DFT results

In the lab, HgSe (F-43m) shows a Poisson's ratio of 0.361 (isotropic average of measured elastic constants). In the lab, HgSe (zincblende, F-43m) shows a Debye temperature of 151 K (from elastic constants, low-temperature limit). wurtzite HgSe (P63mc) was studied in PBEsol, where its elastic stiffness constant C44 equals 11.69 GPa, its Poisson's ratio from the Hill-averaged bulk and shear moduli equals 0.376, its longitudinal acoustic velocity (polycrystalline average) equals 2.946 km s⁻¹, its speed of sound (shear waves, polycrystal) equals 1.315 km s⁻¹ and its elastic-constant Debye temperature TD equals 143.7 K.
Within MACE-MPA-0 (machine-learned potential), Y3NiSn5 (P-62m, No. 189) (remark: doubtful: the cell is unstable against strain in DFT) is found to have an elastic stiffness constant C44 of 24.80 GPa and a Poisson's ratio from the Hill-averaged bulk and shear moduli of 0.420.